1. trigonal CdHoLiP2 (P3m1): r2SCAN ΔE_f -1.05 eV/atom
2. SnTeS4 (P2/c): r2SCAN+rVV10 magnetic moment 0.00 Bohr magnetons per atom
3. triclinic OsRuFe2Na4O12 (P-1): r2SCAN+U K_0 126 GPa
4. tetragonal Rh2CuO4 (I41/amd): r2SCAN+U maximum local magnetic moment 0.43 μ_B, saturation magnetization 0.15 T, Fermi-level spin polarization magnitude 93 %, min(E_non-FM) − E_FM 6 meV per magnetic atom [experiment: ordered moment = 0.56 μB (tetragonally distorted spinel, powder, for Cu, 4 K, neutron scattering)]
5. monoclinic WMnSr2O6 (P21/c): HSE06 maximum local magnetic moment 4.22 μ_B, saturation magnetization 0.00 T, min(E_non-FM) − E_FM -9 meV per magnetic atom [experiment: ordered moment = 4.54 μB (for Mn, 2.4 K, neutron powder diffraction)]
6. Sr2Sc2O5 (Pmma): r2SCAN ΔE_f -3.41 eV/atom
7. cubic tin (Sn) (Pm-3m): r2SCAN average volume per atom 28.5 A^3/atom [experiment: Sn (I41/amd): volume = 27.05 Å³/atom (diffraction)]
8. orthorhombic Ag2Ca2O3 (Cmme), non-spin-polarized: r2SCAN ΔE_f -1.80 eV/atom
9. L12 Mn3Sb (Pm-3m): r2SCAN K_0 71 GPa
10. triclinic AuCuGeSe3 (P-1): r2SCAN+rVV10 average volume per atom 23.2 A^3/atom
11. rhombohedral Zr2PbBaO6 (R3): r2SCAN average volume per atom 14.8 A^3/atom
12. triclinic CoLa2Sb3 (P-1): r2SCAN+rVV10 (remark: the magnetic order is undecided) magnetic moment 0.30 Bohr magnetons per atom
13. tetragonal RuCoSmCaSi2 (P4/nmm), (001) slab: r2SCAN surface energy per unit area 0.56 J/m^2
14. monoclinic AlPON2 (C2/c): r2SCAN calculated band gap 4.53 eV
15. hexagonal BaYO4B (P-6): r2SCAN magnetic moment 0.00 Bohr magnetons per atom
16. monoclinic YBeBO5H2 (P21/c): r2SCAN+rVV10 G 86 GPa, Young's modulus E 215 GPa
17. cubic AgBa2Sb (Fm-3m): HSE06 calculated band gap 0.48 eV
18. Si3PCl (Pmn21): vdW-DF-cx calculated band gap 0.95 eV
19. monoclinic LiAsSe2 (Cc): r2SCAN+rVV10 theoretical density 4.54 g/cc, energy above the lowest-energy combination of other phases -22 meV/atom, cohesive energy (E_coh) 3.16 eV/atom
20. rhombohedral InTlO3 (R-3): r2SCAN theoretical density 9.00 g/cc, energy above the lowest-energy combination of other phases 25 meV/atom, cohesive energy (E_coh) 3.89 eV/atom
21. monoclinic V3Si2O8 (Pc): r2SCAN+U G 99 GPa, Young's modulus E 252 GPa
22. cubic MnMo4W3 (Im-3m): PBEsol+DMFT at 600 K with a fixed double counting, paramagnetic calculated paramagnetic-phase band gap from dynamical mean-field theory 0.0 eV, maximum DMFT instantaneous local moment √⟨m_z²⟩ 2.80 μ_B, largest PM-state long-lived site magnetic moment along one axis calculated with DMFT 2.15 μ_B
23. (NO2)2Zr4(NO3)(PO4)2(OH)F10 (P1): r2SCAN magnetic moment 0.00 Bohr magnetons per atom
24. Sr2Mo2O5 (I4/mmm): r2SCAN energy above the lowest-energy combination of other phases 68 meV/atom, cohesive energy (E_coh) 5.69 eV/atom, Fermi-level density of states 0.33 per eV per atom
25. KClO3 phase II (R3m): a fit to the RPA's screening (on r2SCAN's bands) screening parameter 1.41 Å⁻¹
26. PoBr3 (P-1): r2SCAN+rVV10 magnetic moment 0.00 Bohr magnetons per atom
27. tetragonal zinc antimonate (ZnSb2O6) (P42/mnm), (110) slab: r2SCAN VBM depth below vacuum 7.59 eV
28. hexagonal NiNbSi (P-62m): r2SCAN K_0 215 GPa
29. triclinic calcium carbide (CaC2) (P-1), (001) slab: r2SCAN surface energy per unit area 0.74 J/m^2
30. orthorhombic GeWO4 (Pnna): r2SCANh ΔE_f -1.90 eV/atom
31. oP10-chromium tetraboride: r2SCAN K_0 282 GPa [experiment: bulk modulus = 230 GPa (powder, high-pressure X-ray diffraction)]
32. trigonal Sn3CrP4 (P-3): r2SCAN+rVV10 ΔE_f -0.12 eV/atom